DFT results

C10H10Br2N2Pd (C2/m), -2% biaxial strain in the (100) plane | rVV10 (remark: doubtful) | electron effective mass: 1.59 m_e
Mg3GeS2Se2 (Cmmm) | LDA | electron effective mass: 0.26 m_e
Cd3BeS2Te2 (Pm), -0.75% biaxial strain in the (001) plane | HSE | electron effective mass: 0.18 m_e
Ba2SrCaP2O (Cmme) | r²SCAN | electron effective mass: 0.26 m_e
C20H8Br2Mn2O8S2 (P-1) | r²SCAN | electron effective mass: 3.69 m_e
C3H3N7S3 (P-1) | rVV10 (remark: doubtful) | electron effective mass: 1.27 m_e
bismuthinite (Bi2S3) (Pnma), -3% uniaxial strain along [001], other dimensions held | r2SCAN+D3(BJ) | electron effective mass: 0.59 m_e [experiment: Bi2S3 (Pnma): electron mass 0.76 m_e (polycrystal, 3.4e+19 carriers per cm³, 295 K)]
Mg8SeTe7 (Fmm2), +0.75% biaxial strain in the (100) plane | HSE | electron effective mass: 0.19 m_e
lithium barium orthosilicate (Li2BaSiO4) (I-42m), on the lattice of Li2BaGeO4 | GGA-PBEsol | electron effective mass: 0.48 m_e
In3Ga4P6As (R3m), +1% biaxial strain in the (0001) plane | r²SCAN | electron effective mass: 0.10 m_e
pyrite-type GeN2 (Pa-3), -3% uniaxial strain along [111], other dimensions held | GGA-PBEsol (remark: doubtful) | electron effective mass: 0.53 m_e
RbCuF6 (R-3) | r²SCAN (remark: doubtful: two programs disagree under PBEsol) | electron effective mass: 4.98 m_e